{"compound": "PtAu2", "space_group": "C2/m", "system": "-2.4% uniaxial strain along [100]", "method": "EAM (force field)", "volume [Å3/atom]": 17.2}
{"compound": "orthorhombic BaCu4As2", "space_group": "No. 65", "method": "HSE06 hybrid DFT", "volume [Å3/atom]": 18.9, "experiment": "BaCu4As2 (R-3m): volume 18.09 Å³/atom (diffraction)"}
{"compound": "In3AsS3", "space_group": "Cm", "system": "+3% uniaxial strain along [001]", "method": "DFT (PBEsol)", "volume [Å3/atom]": 28.0}
{"compound": "tetragonal IrWO5", "space_group": "No. 107", "method": "DFT (PBEsol)", "remark": "doubtful", "volume [Å3/atom]": 17.5}
{"compound": "trigonal RuNi", "space_group": "No. 164", "method": "r2SCAN meta-GGA", "volume [Å3/atom]": 12.2}
{"compound": "tetragonal MgIn2S4", "space_group": "No. 111", "method": "DFT (PBEsol)", "volume [Å3/atom]": 24.7, "experiment": "MgIn2S4 (Fd-3m): volume 21.80 Å³/atom (diffraction)"}
{"compound": "monoclinic Zn2SnSe2S2", "space_group": "No. 5", "method": "SG4", "volume [Å3/atom]": 23.3}
{"compound": "cubic NiGe", "space_group": "No. 221", "method": "r²SCAN-L", "volume [Å3/atom]": 13.0, "experiment": "NiGe (Pnma): volume 13.40 Å³/atom (diffraction)"}
{"compound": "triclinic Be4ZnCdSe6", "space_group": "No. 1", "method": "DFT (PBEsol)", "volume [Å3/atom]": 19.3}
{"compound": "trigonal TiVTaS6", "space_group": "No. 156", "method": "HSE06+D3(BJ)", "volume [Å3/atom]": 17.5}
{"compound": "RuRh3Sn8", "space_group": "P422", "method": "HSE06 hybrid DFT", "volume [Å3/atom]": 19.4}
{"compound": "antiperovskite Mg3NSb", "system": "+0.8% biaxial strain in the (001) plane", "method": "r2SCAN meta-GGA", "volume [Å3/atom]": 16.5}
{"compound": "orthorhombic Ir2AuZn4", "space_group": "No. 65", "method": "r2SCAN meta-GGA", "volume [Å3/atom]": 15.3}
{"compound": "monoclinic PdP2", "space_group": "No. 15", "system": "-2.4% uniaxial strain along [001]", "method": "HSE06 hybrid DFT", "volume [Å3/atom]": 16.5}
{"compound": "triclinic AgAuAlAsS4", "space_group": "No. 1", "method": "MACE-MPA-0+D3(BJ) (machine-learned potential)", "volume [Å3/atom]": 20.9}
{"compound": "ScInN2", "space_group": "P3m1", "method": "r2SCAN meta-GGA", "volume [Å3/atom]": 15.0}
{"compound": "Ca4PdPtAu2P4", "space_group": "Imm2", "method": "r²SCAN-L", "volume [Å3/atom]": 20.5}
{"compound": "NbNi2", "space_group": "Immm", "method": "PET-OMat-S (machine-learned potential)", "volume [Å3/atom]": 13.2}
{"compound": "orthorhombic Sn2Si5C", "space_group": "No. 35", "method": "r2SCAN meta-GGA", "volume [Å3/atom]": 20.4}
{"compound": "tetragonal CsTaN2", "space_group": "No. 122", "method": "LAK", "volume [Å3/atom]": 21.8}
{"compound": "orthorhombic MgLaZn2In", "space_group": "No. 22", "method": "PET-OMat-S (machine-learned potential)", "volume [Å3/atom]": 22.9}
{"compound": "trigonal MoCl6", "space_group": "No. 162", "system": "at 1 GPa", "method": "r²SCAN+D3(BJ)", "volume [Å3/atom]": 23.4}
{"compound": "hexagonal Ba2Zn2SiIn", "space_group": "No. 187", "method": "DFT (PBEsol)", "volume [Å3/atom]": 28.5}
{"compound": "tetragonal InAl2PAs2", "space_group": "No. 119", "system": "-3% uniaxial strain along [110]", "method": "PET-MAD-S 1.6 (machine-learned potential)", "volume [Å3/atom]": 23.5}
{"compound": "tetragonal YZrIr2Al", "space_group": "No. 119", "method": "DFT-LDA", "volume [Å3/atom]": 19.0}
{"compound": "tetragonal Ca2CuPtN", "space_group": "No. 123", "method": "mBEEF", "volume [Å3/atom]": 18.2}
{"compound": "Rh2MgIn", "space_group": "P4/mmm", "method": "SCAN+rVV10", "volume [Å3/atom]": 15.2}
{"compound": "L12 TiPd3", "space_group": "Pm-3m", "method": "LAK", "volume [Å3/atom]": 15.7, "experiment": "volume 13.94 Å³/atom (diffraction)"}
{"compound": "trigonal ZnS", "space_group": "No. 156", "system": "+1% biaxial strain in the (10-10) plane", "method": "DFT (PBEsol)", "volume [Å3/atom]": 19.4, "experiment": "unstrained ZnS (10-layer polytype, P63mc): volume 19.76 Å³/atom (diffraction)"}
{"compound": "fluorite-type AuIn2", "system": "+0.75% uniaxial strain along [110]", "method": "HSE06 hybrid DFT", "volume [Å3/atom]": 23.9, "experiment": "unstrained AuIn2 (Fm-3m): volume 22.91 Å³/atom (diffraction)"}
{"compound": "rhombohedral SrGeF", "space_group": "No. 166", "method": "r²SCAN+rVV10", "volume [Å3/atom]": 20.6}
{"compound": "monoclinic Cd2HfO4", "space_group": "No. 12", "system": "+1.5% biaxial strain in the (001) plane", "method": "r2SCAN meta-GGA", "volume [Å3/atom]": 13.8}